First-principles data

CuPt5S8 (space group F-43m)
functional: r²SCAN
atomic volume: 18 Å³/atom

LaAsO3 (space group P21/m, No. 11)
functional: r2SCAN+rVV10
atomic volume: 14 Å³/atom

Ta3Sn (space group Pm-3n)
functional: r²SCAN
atomic volume: 19 Å³/atom
measured: volume = 18.36 Å³/atom (diffraction)

SnLa2CaO6 (space group R-3, No. 148)
functional: HSE06
atomic volume: 15 Å³/atom

elpasolite CLYC
functional: r²SCAN
atomic volume: 29 Å³/atom
measured: volume = 28.82 Å³/atom (diffraction)

La3ZnO6 (space group Cmc21)
functional: r²SCAN
atomic volume: 16 Å³/atom

K4SeCl2 (space group I41/amd)
functional: r2SCAN+rVV10
atomic volume: 34 Å³/atom

Sc3GeN2 (space group P63/mmc)
functional: revTPSS
atomic volume: 14 Å³/atom

SnIn8Mg15P8N32 (space group P1, No. 1)
functional: r2SCANh
atomic volume: 12 Å³/atom

Ga3CuZr3 (space group C2/m, No. 12)
functional: r²SCAN
atomic volume: 18 Å³/atom

VUCsO6 (space group P21/c, No. 14)
functional: r2SCAN+rVV10
atomic volume: 17 Å³/atom
measured: volume = 17.35 Å³/atom (diffraction)

SnIrY (space group Pnma, No. 62)
functional: r²SCAN
atomic volume: 21 Å³/atom

Ga2MgSiN4 (space group I-42m, No. 121)
functional: optB86b-vdW
atomic volume: 11 Å³/atom

γ-titanium aluminide
functional: PBEsol
atomic volume: 16 Å³/atom

Ru5Sr18TlNa6O36 (space group P-3, No. 147)
functional: r²SCAN
atomic volume: 14 Å³/atom

CdAsP (space group Pna21, No. 33)
functional: r²SCAN
atomic volume: 25 Å³/atom

BeIr2Dy2 (space group C2/c, No. 15)
functional: r²SCAN
atomic volume: 19 Å³/atom

RaCa6O17P4 (space group R-3m, No. 166)
functional: r²SCAN
atomic volume: 13 Å³/atom

ScTiO (space group P4/nmm)
functional: r²SCAN
atomic volume: 13 Å³/atom

MoTiN2 (space group P-6m2, No. 187)
functional: r²SCAN
atomic volume: 10 Å³/atom

Pd3Pb (space group Pm-3m)
functional: r²SCAN
atomic volume: 17 Å³/atom
measured: volume = 16.16 Å³/atom (diffraction)

ruarsite (RuAsS) (space group P21/c, No. 14)
functional: HSE06
atomic volume: 16 Å³/atom

NiCd11Hg12O24 (space group C2/m, No. 12)
functional: r²SCAN
atomic volume: 16 Å³/atom

Ni3Si2O5(OH)4 (space group P31m)
functional: r²SCAN
atomic volume: 10 Å³/atom

Cu8TlAl27As18Se18 (space group P-4m2)
functional: HSEsol
atomic volume: 22 Å³/atom

scheelite-type BaMoO4 (space group I41/a)
functional: r2SCAN+rVV10
atomic volume: 16 Å³/atom
measured: volume = 16.67 Å³/atom (298 K, diffraction)

Pd7Ho3Si4 (space group C2/m, No. 12)
functional: r²SCAN
atomic volume: 17 Å³/atom

Sc5Pt4Ge6 (space group Immm)
functional: r²SCAN
atomic volume: 18 Å³/atom

PdP (space group P63/mmc, No. 194)
functional: r²SCAN
atomic volume: 16 Å³/atom

AuAg2Br6 (space group P-1, No. 2)
functional: r2SCAN+rVV10
atomic volume: 29 Å³/atom

Cr2Ti2C3 (space group C2/m, No. 12)
functional: r²SCAN
atomic volume: 10 Å³/atom

Y4SiTe3 (space group Cmmm)
functional: r2SCAN+rVV10
atomic volume: 28 Å³/atom